How well do first-principles methods describe Zr3AlC2 MAX phase?

### Thermal expansion at 300 K
| source | value | notes |
|---|---|---|
| PBEsol | 6.9 10⁻⁶/K | calculated |
| r2SCAN | 6.8 10⁻⁶/K | calculated |
| PBEsol, quasi-harmonic to first order | 6.7 10⁻⁶/K | calculated |
| measured | 7.6 10⁻⁶/K | polycrystal, in the basal plane, 298 to 673 K, variable-temperature XRD |
| measured | 9.5 10⁻⁶/K | polycrystal, along c, 298 to 673 K, variable-temperature XRD |

### Lattice constant a
| source | value | notes |
|---|---|---|
| r2SCAN | 3.335 Å | calculated |
| PBE | 3.338 Å | calculated |
| PBEsol | 3.304 Å | calculated |
| measured | 3.333 Å | - |
| measured | 3.326 Å | powder XRD |

### Density
| source | value | notes |
|---|---|---|
| PBEsol | 5.75 g/cm³ | calculated |
| r2SCAN | 5.61 g/cm³ | calculated |
| r2SCAN+rVV10 | 5.65 g/cm³ | calculated |
| PBE | 5.603 g/cm³ | calculated |
| measured | 5.77 g/cm³ | theoretical density from lattice parameters |

### Lattice constant c
| source | value | notes |
|---|---|---|
| PBEsol | 19.78 Å | calculated |
| PBE | 19.95 Å | calculated |
| r2SCAN | 19.93 Å | calculated |
| measured | 19.951 Å | - |
| measured | 19.947 Å | powder XRD |
| measured | 19.95 Å | - |